DFT results

HSEsol predicts that orthorhombic Cs2AlH3 [Cmcm, #63] has a net magnetic moment μ of 0.00 μB/atom. DFT (r2SCAN) predicts that hexagonal Pb3Bi2Si3O12 [P6_3/m, #176] has a theoretical minimum direct band gap of 3.66 eV. DFT (r2SCAN) predicts that rhombohedral Pb3ZrO8 [R-3, #148] has a volume of 12.6 Å^3/atom. DFT (r2SCAN) predicts that U2O3 [P-3m1] has a largest site-resolved magnetic moment of 2.05 μB, a saturation magnetisation μ_0M_s of 0.00 T, a magnitude of the spin polarisation of the Fermi-level density of states of 0.0 % and an energy by which FM order is favored over the best competing order of -101.1 meV per magnetic atom. DFT (r2SCAN) gives monoclinic Zn2(NH2)F3 [C2, #5] a ΔE_f of -1.59 eV/atom. DFT (r2SCAN) predicts that tetragonal Sr2GaOsO6 [P4/mmm, #123] has a net magnetic moment μ of 0.00 μB/atom. r2SCAN+rVV10 predicts that triclinic Ba2PbSn2S5 [P-1, #2] has a net magnetic moment μ of 0.00 μB/atom. DFT (r2SCAN) gives tetragonal Th3Pt3Bi4 [I4mm, #107] a ΔE_f of -0.68 eV/atom. r2SCAN+rVV10 gives K4HgAs2 [R-3m] a mass per unit volume of 3.23 g/cc, an energy above the convex hull of competing phases of -67 meV atom⁻¹ and an E_coh per atom of 2.06 eV/atom. r2SCAN+rVV10 gives GeO [R3m] a mass per unit volume of 4.66 g/cc, an energy above the convex hull of competing phases of 514 meV atom⁻¹ and an E_coh per atom of 4.37 eV/atom. hybrid DFT (HSE06) predicts that orthorhombic Na3Cu2SiP3 [Pmmn, #59] has a theoretical E_g of 0.00 eV. DFT-PBE gives TaB [Fm-3m] a volume of 12.1 Å^3/atom. When TaB (Cmcm) is measured, the volume is 11.21 Å³/atom (diffraction).